Computed values

1. hexagonal diamond elemental silicon, -0.75% equibiaxial strain in (0001): r2SCAN meta-GGA calculated energy band gap 0.6 eV; vs experiment: unstrained Si (4-layer polytype, P63/mmc): band gap = 1.2 eV (optical transmission)